Simulation summary

## YNbO4 in P-4m2
PBEsol results
remark: doubtful
mean electron mass: 0.58 m_e

## tetragonal AgCoNiF₆ in P4₂nm, No. 102
PBE+U results
lattice constant a: 4.832 Å
lattice constant c: 9.924 Å

## cubic PbHfO₃ in Pm-3m, No. 221, with the lattice vectors of PbTiO₃
GLLB-SC results
mean electron mass: 0.31 m_e

## tetragonal CdCu₂O₃ in I-4m2, No. 119
PBEsol results
remark: doubtful: it includes the strain energy of another functional's geometry
energy of formation: -0.55 eV/atom

## orthorhombic GaInBN₃ in Amm2, No. 38
rVV10 results
volume: 13.1 Å³/atom

## tetragonal HfSnSe₄ in P4/mmm, No. 123, at p = 4 GPa
r2SCAN results
lattice constant a: 4.602 Å
lattice constant c: 6.621 Å
density: 7.261 g/cm³
mean distance to the nearest neighbour: 2.788 Å
shortest distance from Sn to its first shell of neighbours: 2.909 Å
longest distance from Sn to its first shell of neighbours: 2.909 Å

## Mo2ReS3Se3, sheet, +1.5% biaxial strain in its plane
r2SCAN results
mean distance to the nearest neighbour: 2.441 Å
height between the outermost atoms: 3.297 Å
shortest distance from Se to its first shell of neighbours: 2.526 Å
longest distance from Se to its first shell of neighbours: 2.553 Å

## trigonal InGa₂As₂Sb in P3m1, No. 156, +2.4% strain along [1-100], no Poisson relaxation
PBEsol results
computed band gap: 0.00 eV

## rhombohedral LaAlO₃
GW (G₀W₀@PBE) results
computed band gap: 5.94 eV
experiment: band gap 5.6 eV (perovskite)

## tetragonal Sr₂RuNbO₆ in I4/m, No. 87, (001) biaxial strain, ε = -3%
PBE results
density of states within about 0.2 eV of the Fermi level: 0.309 states/eV per atom
spin polarisation near the Fermi level: -88.30 %
largest spin moment on one atom: 0.761 μB
energy relative to the unstrained cell: 22.78 meV/atom
mean in-plane stress, positive in tension: -9.685 GPa

## Sn2Ge3SiN8 in Cm, +1.2% uniaxial strain along [001]
PET-OMAD-S (machine-learned potential) results
volume: 10.8 Å³/atom

## rhombohedral Ti₄VN₅ in R-3m, No. 166, (11-20) biaxial strain, ε = +0.75%
LDA results
density of states within about 0.2 eV of the Fermi level: 0.468 states/eV per atom

## PdSe in Fm-3m
PBEsol results
density: 8.738 g/cm³
mean distance to the nearest neighbour: 2.602 Å
lattice constant a: 5.204 Å
shortest distance from Pd to another atom: 2.602 Å
experiment: PdSe (P42/m): density 7.8 g/cm³

## trigonal Na₃BiSbCl₉ in P3m1, No. 156
PET-MAD-S 1.6 (machine-learned potential) results
remark: without LO-TO splitting
top optical phonon: 311 cm-1

## alpha-SnO
r2SCAN+D3(BJ) results
remark: doubtful: the gap is so narrow that the bands may be crossed or inverted
computed band gap: 0.05 eV
experiment: band gap 0.7 eV (indirect, optical absorption)

## orthorhombic Pb₃ZrTi₂O₉ in Pmm2, No. 25, (001) biaxial strain, ε = +2%
SevenNet-0+D3(BJ) (machine-learned potential) results
energy relative to the unstrained cell: 5.509 meV/atom
mean in-plane stress, positive in tension: 3.347 GPa

## tetragonal Rb₂AuInI₆ in P4/mmm, No. 123
PET-OMat-S (machine-learned potential) results
remark: without LO-TO splitting
top optical phonon: 133 cm-1

## tetragonal ScNbO₄ in P-4m2, No. 115
SevenNet-0+D3(BJ) (machine-learned potential) results
lowest optical phonon at the zone centre (negative if imaginary): -80.75 cm⁻¹

## tetragonal Ca₂LaTaO₆ in I4/m, No. 87
PET-OMat-S (machine-learned potential) results
remark: without LO-TO splitting
top optical phonon: 799 cm-1

## monoclinic Cd₃Hg₃S₄Se₂ in Cm, No. 8
optB86b-vdW results
remark: doubtful: it includes the strain energy of another functional's geometry
energy of formation: -0.39 eV/atom

## monoclinic InGa₃Al₂N₆ in Cm, No. 8, (001) biaxial strain, ε = -1.5%
LDA results
volume: 11.2 Å³/atom

## rhombohedral Sn₂CGe in R3m, No. 160, +2% axial strain in the [1-100] direction
LDA results
volume: 22.0 Å³/atom

## cubic ordered HgTe₀.₇₅Se₀.₂₅ in P-43m, No. 215, +1.6% axial strain in the [110] direction
PET-OMAD-S (machine-learned potential) results
energy relative to the unstrained cell: 0.638 meV/atom
uniaxial stress, positive in tension: 0.449 GPa

## trigonal ZnIn₆GeN₈ in P3m1, No. 156, [1-100], [0001] shear strain component = +3.38%
GFN1-xTB (tight binding) results
energy relative to the unstrained cell: 1.324 meV/atom
shear stress: 0.766 GPa

## rhombohedral ordered Ga₀.₅Al₀.₅As₀.₂₅Sb₀.₇₅ in R3m, No. 160, -2.25% strain along [0001], no Poisson relaxation
mBJ results
hole mass (harmonic mean over directions): 0.182 m_e

## BiCu3S3 in R-3, -1.6% biaxial strain in the (0001) plane
PBE+D3 results
computed smallest direct gap: 0.891 eV
experiment: BiCu3S3 (P212121): smallest direct gap 1.18 eV (film, 80 K, optical absorption onset)

## Rb3Na2Br5 in I4/mmm, on the lattice of K3Na2Br5
PBE results
lowest optical phonon at the zone centre (negative if imaginary): 15.30 cm⁻¹

## monoclinic ordered Hg₀.₅Zn₀.₅S in Cm, No. 8, (001) biaxial strain, ε = -0.8%
GLLB-SC results
hole mass (harmonic mean over directions): 0.299 m_e

## cubic Sb in Pm-3m, No. 221
PBE results
remark: doubtful
density of states within about 0.2 eV of the Fermi level: 0.489 states/eV per atom

## trigonal Ga₄Al₂NAs₅ in P3m1, No. 156
PBE results
remark: doubtful: it includes the strain energy of another functional's geometry
energy of formation: -0.22 eV/atom

## hexagonal Zn₂Al₂O₅ in P6₃/mmc, No. 194, at p = 12 GPa
r2SCAN results
mean electron mass: 0.36 m_e

## rhombohedral ordered In₀.₄Ga₀.₂Al₀.₄P in R3m, No. 160
r2SCAN results
energy of formation: -0.52 eV/atom